DFT results

Q: What does rVV10 give for a sheet of CaMnCl4 (P2/m) (2 layers)?
A: The largest atomic spin magnetic moment is 4.497 Bohr magnetons.

Q: What does rVV10 give for monoclinic TiAl₂Cl₈ (C2/c, monoclinic)?
A: The largest atomic spin magnetic moment is 1.587 Bohr magnetons.

Q: What does HSE06 give for the (101) surface of K2MnCl4Br2 (I4/mmm) (17.0 Å film)?
A: The largest atomic spin magnetic moment is 3.328 Bohr magnetons.

Task: estimate the PBEsol+U result for a (001) film of Tm (about 8 Å thick, with La for the outermost Tm).
Answer: largest atomic spin magnetic moment 1.180 Bohr magnetons

Task: estimate the WC result for the double perovskite La₂NiTiO₆ (010) surface (8.3 Å thick).
Answer: largest atomic spin magnetic moment 1.535 Bohr magnetons

Q: What does HISS give for tetragonal Sc₂FeS₄ (I4₁/amd, tetragonal)?
A: The largest atomic spin magnetic moment is 3.518 Bohr magnetons.

Q: What does rSCAN give for rhombohedral Mn₂Cr₃AlSe₈ (R-3m, rhombohedral)?
A: The largest atomic spin magnetic moment is 4.331 Bohr magnetons.

Q: What does PBEsol+SOC give for the monoclinic NaErCl₄ (001) surface (P2/c, monoclinic) (10.2 Å thick)?
A: The largest atomic spin magnetic moment is 2.675 Bohr magnetons and the maximum on-site orbital magnetic moment (absolute value) is 3.352 Bohr magnetons.

Q: What does WC give for tetragonal Cs₃CoCl₅ (I4/mcm, tetragonal)?
A: The largest atomic spin magnetic moment is 2.450 Bohr magnetons.
Experiment gives it an ordered moment of 3.2 μB (tetragonal, for Co, neutron diffraction).

Task: estimate the r²SCAN result for tetragonal ordered Rb₀.₅K₀.₅MnF₃ (I-42m, tetragonal) (remark: not the ground state).
Answer: largest atomic spin magnetic moment 4.624 Bohr magnetons

Q: What does HSEsol give for a sheet of FeGeOSe (Pca21) (1 layer) (remark: not the ground state)?
A: The largest atomic spin magnetic moment is 3.433 Bohr magnetons.

Task: estimate the BEEF-vdW result for the (11-20) surface of BaRhBiO6 (P312) (8.1 Å film).
Answer: largest atomic spin magnetic moment 0.394 Bohr magnetons

Task: estimate the PBEsol result for the cubic Co₂GaGe (110) surface (Fm-3m, cubic) (4.0 Å thick) (remark: doubtful).
Answer: largest atomic spin magnetic moment 0.166 Bohr magnetons

Task: estimate the r²SCAN+rVV10 result for Ca4IrO6 (R-3c).
Answer: largest atomic spin magnetic moment 0.505 Bohr magnetons
In experiments on it, the ordered moment is 0.42 μB (for Ir, 4 K, neutron powder diffraction).

Q: What does HSE06 give for Re substituting for Sn in Cd2SnO4 (Pbam) (1 in 4) (remark: doubtful: differences from other cells or methods may come from unequal k-meshes, smearings or other settings)?
A: The largest atomic spin magnetic moment is 1.802 Bohr magnetons.

Q: What does HSE06 give for Hf4ZrCo5 (P4/mmm)?
A: The largest atomic spin magnetic moment is 1.694 Bohr magnetons.

Task: estimate the PBEsol result for the (001) surface of TiMnO4 (P2/c) (9.7 Å film) (remark: not the ground state).
Answer: largest atomic spin magnetic moment 2.437 Bohr magnetons

Task: estimate the TASK result for a neutral Ag self-interstitial in rhombohedral LiCa₂AgCl₆ (R3, rhombohedral) (30 atoms per supercell).
Answer: largest atomic spin magnetic moment 0.201 Bohr magnetons

Task: estimate the r²SCAN result for tetragonal Rb₃NiO₂ (P4₂/mnm, tetragonal).
Answer: largest atomic spin magnetic moment 0.847 Bohr magnetons

Q: What does r²SCAN give for Cl substituting for O (4-fold site) in La4Zr3O12 (R-3) (1 in 24)?
A: The largest atomic spin magnetic moment is 0.134 Bohr magnetons.

Task: estimate the PBEsol result for a S-for-F substitution (site 1 of 2) in monoclinic In₂TiF₆ (C2/m, monoclinic) (sublattice concentration 1/18).
Answer: largest atomic spin magnetic moment 0.134 Bohr magnetons

Task: estimate the r²SCAN result for the tetragonal Cs₂VCl₄Br₂ (100) surface (I4/mmm, tetragonal) (11.0 Å thick).
Answer: largest atomic spin magnetic moment 1.010 Bohr magnetons

Task: estimate the mBJ result for LiFeC2O6 (R-3) (remark: not the ground state).
Answer: largest atomic spin magnetic moment 4.209 Bohr magnetons

Task: estimate the PBEsol+SOC result for rhombohedral MnPt₃O₈ (R-3m, rhombohedral) (remark: not the ground state).
Answer: largest atomic spin magnetic moment 2.809 Bohr magnetons and maximum on-site orbital magnetic moment (absolute value) 0.026 Bohr magnetons